Computed values

According to DFT (r2SCAN), Sr2FeTaO6 in P4/mmm has a lattice constant a of 3.961 Å, a lattice constant c of 8.100 Å, a density of 6.638 g/cm³, a mean distance to the nearest neighbour of 2.108 Å, a shortest distance from O to its first shell of neighbours of 1.957 Å and a longest distance from O to its first shell of neighbours of 2.093 Å.
According to DFT-PBEsol, TiRh2Al5 in Cm has a density of states within about 0.2 eV of the Fermi level of 0.523 states/eV per atom.
According to DFT-PBEsol, HfPd2NiGe2 in P-4m2 has a volume of 15.8 Å³/atom.
According to DFT (r2SCAN), KMn2Br7 in Cmmm (remark: not the ground state) has a net magnetic moment of 0.80 μB/atom.
At the DFT-PBEsol level, Co3GaAl2In in C2/m shows a shortest distance from Ga to its first shell of neighbours of 2.444 Å and a longest distance from Ga to its first shell of neighbours of 2.520 Å.
Experiment gives ZrRuSi (P-62m) a volume of 15.78 Å³/atom (diffraction). According to DFT (r2SCAN), ZrRuSi in P-62m has a volume of 15.9 Å³/atom.
According to rev-vdW-DF2, GeIBr2 in C2/m (at 2 GPa) has a volume of 32.4 Å³/atom.
According to DFT (r2SCAN), Li2InAlSSe3 in P1 has a hole mass (harmonic mean over directions) of 0.702 m_e.